Calculated properties

DFT-PBEsol predicts that trigonal Cd1 Se1 Te1 Zn1 (P3m1) has a volume of 27.9 Å³/atom.
MACE-MPA-0 (machine-learned potential) predicts that tetragonal Al12 Hf3 Sc1 (P4mm) has a volume of 17.0 Å³/atom.
PET-MAD-S 1.6 (machine-learned potential) gives orthorhombic Li2 Na1 O2 Rb1 (Pmn2_1) a volume of 15.6 Å³/atom.
PET-MAD-S 1.6+D3(BJ) (machine-learned potential) predicts that trigonal Ga4 S1 Se2 Te1 (P3m1) ((0001) biaxial strain, ε = +1.5%) has a volume of 25.5 Å³/atom.
PET-MAD-S 1.6+D3(BJ) (machine-learned potential) predicts that orthorhombic O4 Si1 Ti1 (Cmmm) has a volume of 9.0 Å³/atom.
SevenNet-0 (machine-learned potential) gives W3PtSi5 (Imm2) a volume of 14.2 Å³/atom.
DFT-PBEsol gives In6AlAs7 (Cm) (-0.8% uniaxial strain along [100]) a volume of 27.3 Å³/atom.
PET-OMAD-S (machine-learned potential) predicts that monoclinic Mo1 Pt1 Si4 Ti2 (Pm) ((001) biaxial strain, ε = +2%) has a volume of 14.6 Å³/atom.
DFT-r2SCAN predicts that tetragonal O9 Pb3 Ti2 Zr1 (P4/mmm) has a volume of 13.0 Å³/atom.
r2SCAN+D3(BJ)-ATM predicts that tetragonal ordered Sn0.5Si0.5O2 (P-42_1m) has a volume of 9.8 Å³/atom.
DFT-PBEsol gives trigonal Mg2 Sb2 Yb1 (P-3m1) ((0001) biaxial strain, ε = +0.75%) a volume of 27.7 Å³/atom. Experimentally, unstrained Mg2 Sb2 Yb1 (P-3m1) has a volume of 28.24 Å³/atom (diffraction).
GFN1-xTB (tight binding) gives trigonal Ga2 In1 P3 (P3m1) ((11-20) biaxial strain, ε = -2.4%) a volume of 22.8 Å³/atom.
DFT-r2SCAN predicts that orthorhombic Cr1 Ni1 O4 (Cmcm) has a volume of 11.4 Å³/atom. In experiments on it, the volume is 11.57 Å³/atom (diffraction).
DFT-PBEsol gives CsCl-type PdCu a volume of 13.0 Å³/atom. In experiments on PdCu (Pm-3m), the volume is 13.34 Å³/atom (diffraction).
PET-OMat-S (machine-learned potential) predicts that monoclinic N4 Si2 Ti1 (Pm) (at p = 10 GPa) has a volume of 10.9 Å³/atom.
DFT (LDA) predicts that rhombohedral C1 Ge1 Sn2 (R3m) ((10-10) biaxial strain, ε = -0.5%) has a volume of 21.7 Å³/atom.